PET-OMAD-S (machine-learned potential) predicts that NbTiMo2Si8 (space group Pm, #6) has a lowest optical phonon frequency at Γ (imaginary shown as negative) of 122.4 1/cm.
PBEsol gives NiWSi4 (space group F222, #22) a near-Fermi-level density of states (DOS, window half-width ≈ 0.2 eV) of 0.685 states/eV per atom.
PBE+D3 predicts that Na3RbF4 (space group Cmmm, #65) (Imma order with 42% unlike pairs) has a cell volume per atom of 15 Å3/atom.
LDA predicts that a free-standing 2D crystal of TiZrTaSe6 (on the lattice of HfZrTaSe6) (remark: doubtful) has a near-Fermi-level density of states (DOS, window half-width ≈ 0.2 eV) of 0.515 states/eV per atom.
r²SCAN+rVV10 predicts that La3FeAl2O9 (space group Cmmm, #65) (remark: doubtful) has a largest local spin magnetic moment μ_spin of 1.666 Bohr magnetons.
PBE gives GaAlNAs (space group Pmm2, #25) (+5.4% shear strain between [001] and [100]) a mean nearest-neighbour distance of 2.104 Å, a shortest N–neighbor distance in the first coordination shell of 1.965 Å and a d_max from N to its first coordination shell of 2.115 Å.
PBE predicts that CoNiSi4 (space group P4/mmm, #123) (+0.75% uniaxial strain along [100]) has a near-Fermi-level density of states (DOS, window half-width ≈ 0.2 eV) of 0.197 states/eV per atom, an E(ε) − E(0) of 0.406 meV atom⁻¹ and a uniaxial stress (tension positive) of 1.538 GPa.
In the lab, LaAs (Fm-3m) shows a volume of 29.09 Å³/atom (diffraction). PBE+D3 gives LaAs (space group P63/mmc) (started as wurtzite) a cell volume per atom of 36 Å3/atom.